Q: What does PBE give for the point defect Li<sub>i</sub><sup>0</sup> in rhombohedral iron trifluoride (32-atom supercell at +1.5% (0001) epitaxial strain) (remark: doubtful)?
A: The total magnetization of the cell is 0.043 Bohr magnetons and the largest atomic spin magnetic moment is 3.798 Bohr magnetons.

Task: estimate the PBEsol result for the (100) face of Al<sub>2</sub>Sc<sub>3</sub>N<sub>5</sub> in C2/m (13.2 Å thick).
Answer: surface energy per unit area 3.08 J/m²

Task: estimate the PBEsol result for the (100) face of CuCsCl<sub>2</sub>Br in Cmcm (14.5 Å thick).
Answer: E<sub>vac</sub> − E<sub>F</sub> 5.48 eV

Q: What does PBEsol give for the (100) face of WNb<sub>3</sub>Ta<sub>2</sub>C<sub>6</sub> in C2/m (9.4 Å thick)?
A: The surface energy per unit area is 3.35 J/m².

Task: estimate the BLYP result for NiCoV<sub>2</sub>SiGe in I2<sub>1</sub>2<sub>1</sub>2<sub>1</sub>.
Answer: net magnetic moment μ 0.16 μB/atom

Q: What does HSE03 give for a nanosheet of Al<sub>2</sub>TeSe in R3m (1 ML)?
A: The computed minimum vertical band gap is 2.571 eV.

Q: What does PBEsol give for the (11-20) face of PdMnTe<sub>2</sub> in P-3m1 (8.3 Å thick)?
A: The net magnetic moment μ is 0.86 μB/atom.

Task: estimate the HSEsol result for the (0001) surface of 4H-Ge in P63/mmc (6.6 Å film, hydrogen-capped).
Answer: computed minimum vertical band gap 1.407 eV

Q: What does PBE+D3(BJ) give for a nanosheet of beta-indium monoselenide (1 ML)?
A: The electron affinity is 4.33 eV.
In experiments on InSe (layered, R3m), the electron affinity is 4.45 eV (few layers).

Q: What does r2SCAN give for the (010) face of Zn<sub>4</sub>CaSrP<sub>4</sub> in C2/m (6.0 Å thick)?
A: The IP is 4.20 eV.

Q: What does PBEsol give for the (11-20) face of cadmium hafnate (CdHfO<sub>3</sub>) in R3c (8.3 Å thick)?
A: The mean nearest-neighbor separation is 2.045 angstrom, the film thickness measured between the outermost atomic centers is 7.306 angstrom and the minimum nearest-neighbour distance is 1.929 angstrom.

Q: What does PET-OMAD-S (machine-learned potential) give for AlCu<sub>2</sub>Ti in P4mm?
A: The Hill shear modulus is 35.85 GPa, the aggregate Young's modulus Y (VRH) is 98.30 GPa, the elastic modulus C<sub>11</sub> is 151.0 GPa, the elastic modulus C<sub>12</sub> is 104.2 GPa, the elastic modulus C<sub>13</sub> is 125.5 GPa and the elastic modulus C<sub>33</sub> is 131.9 GPa.

Q: What does PBEsol give for Li2CoAlO4 in C2/m?
A: The calculated density is 4.271 g cm⁻³, the mean nearest-neighbor separation is 1.940 angstrom, the a-axis length is 9.530 angstrom, the b-axis lattice constant is 2.804 angstrom, the lattice constant c is 4.835 angstrom and the lattice angle β of the conventional cell is 99.65 degrees.

Task: estimate the PBEsol result for the (11-20) face of AgNi in P-6m2 (4.0 Å thick) (remark: doubtful).
Answer: average DOS within approximately ±0.2 eV of the Fermi level 1.250 states/eV per atom and largest atomic spin magnetic moment 0.670 Bohr magnetons

Q: What does revPBE give for the (001) face of NbTaSc<sub>2</sub>O<sub>8</sub> in Immm (10.3 Å thick)?
A: The computed band gap is 2.00 eV.

Task: estimate the LDA result for a neutral Pt vacancy (next to 4 Ge and 4 Ti) in Ti2Pt2SiGe in P-4m2 (24-atom cell).
Answer: average outward relaxation of the first-neighbor shell around the defect -0.159 angstrom and maximum change in position of a host atom 0.255 angstrom

Task: estimate the LDA result for the point defect Va<sub>Sn</sub><sup>0</sup> in SnTa<sub>3</sub>S<sub>6</sub> in P6<sub>3</sub>/mcm (40-atom host supercell, chemical potentials taken from the elemental phases).
Answer: E<sub>f</sub> 1.21 eV

Q: What does r²SCAN+rVV10 give for the point defect Va<sub>Co</sub><sup>0</sup> (next to 8 Co and 4 Mo) in Co<sub>6</sub>MoTa in P4/mmm (32-atom host supercell)?
A: The average DOS within approximately ±0.4 eV of the Fermi level is 0.629 states/eV per atom, the spin polarization around the Fermi energy is -37.66 %, the total magnetization of the cell is 9.877 Bohr magnetons and the largest atomic spin magnetic moment is 0.871 Bohr magnetons.

Q: What does PBE give for I substituting for Se in a sheet of HfSe2 (under -0.8% of biaxial strain in its plane, 1 in 24)?
A: The computed widest band gap in the vicinity of the Fermi level is 0.393 eV and the computed gap between the highest occupied and lowest unoccupied levels is 0.000 eV.

Q: What does PBEsol give for GaInAs<sub>2</sub> in Cm?
A: The a-axis length is 7.196 angstrom, the b-axis lattice constant is 4.154 angstrom, the lattice constant c is 7.223 angstrom, the calculated density is 5.452 g cm⁻³, the mean nearest-neighbor separation is 2.500 angstrom and the average distance from As to its 4 nearest neighbors is 2.549 angstrom.

Task: estimate the vdW-DF2 result for the (11-20) face of YLa in P3m1 (3.7 Å thick).
Answer: E<sub>vac</sub> − E<sub>F</sub> 2.08 eV

Q: What does PET-OMat-S (machine-learned potential) give for In<sub>2</sub>Ga<sub>2</sub>Sr in Imm2?
A: The atomic volume is 26.2 Å³ per atom.

Task: estimate the r²SCAN+D3(BJ) result for Sb substituting for Se (site 2 of 3) in InGa3TeSe3 in P3m1 (1 in 12) (remark: doubtful: the moment doesn't fit the electron count, so bands are partly filled on this k-mesh).
Answer: computed widest band gap in the vicinity of the Fermi level 0.342 eV and computed gap between the highest occupied and lowest unoccupied levels 0.000 eV

Q: What does LDA give for a nanosheet of MoWS<sub>2</sub>Te<sub>2</sub> in Pm (1 ML) (remark: doubtful: it includes the strain energy of another functional's geometry)?
A: The formation enthalpy is -0.57 eV/atom.

Task: estimate the rev-vdW-DF2 result for Be<sub>2</sub>Br<sub>3</sub>Cl in Cm.
Answer: atomic volume 25.1 Å³ per atom

Task: estimate the PW91 result for the (11-20) surface of α-Zr in P63/mmc (9.7 Å film) (remark: doubtful: it includes the strain energy of another functional's geometry).
Answer: surface energy per unit area 1.65 J/m²
Measurements on Zr (α (hcp), P63/mmc) find a mean surface energy of 1.9 J/m².

Task: estimate the PET-MAD-S 1.6+D3(BJ) (machine-learned potential) result for a nanosheet of InSbSeTe<sub>2</sub> in R3m (1 ML).
Answer: cleavage energy 0.38 J/m²

Q: What does r2SCAN give for ZnMg<sub>3</sub>S<sub>3</sub>Se in Pmm2?
A: The calculated density is 2.878 g cm⁻³, the mean nearest-neighbor separation is 2.417 angstrom, the a-axis length is 3.996 angstrom, the b-axis lattice constant is 8.042 angstrom, the lattice constant c is 5.628 angstrom and the average distance from Zn to its 4 nearest neighbors is 2.369 angstrom.

Task: estimate the LDA result for GaIn<sub>3</sub>SbP<sub>3</sub> in R3m.
Answer: calculated density 5.128 g cm⁻³, mean nearest-neighbor separation 2.471 angstrom, a-axis length 8.300 angstrom, lattice constant c 10.24 angstrom, average distance from In to its 4 nearest neighbors 2.588 angstrom and average distance from Ga to its 4 nearest neighbors 2.440 angstrom

Task: estimate the PBEsol result for the (100) face of PdHf<sub>2</sub> in I4/mmm (4.9 Å thick).
Answer: E<sub>vac</sub> − E<sub>F</sub> 3.84 eV

Q: What does PBE+D3(BJ) give for a nanosheet of WNbSe<sub>4</sub> in C2/m (N = 2 layers)?
A: The average DOS within approximately ±0.2 eV of the Fermi level is 0.544 states/eV per atom.

Q: What does r2SCAN give for the point defect S<sub>P</sub> (site 2 of 3) in Nb<sub>4</sub>AsP<sub>3</sub> in Cc (substituted fraction x = 1/12) (remark: doubtful: it includes the strain energy of another functional's geometry)?
A: The ΔE<sub>sub</sub> is -0.32 eV.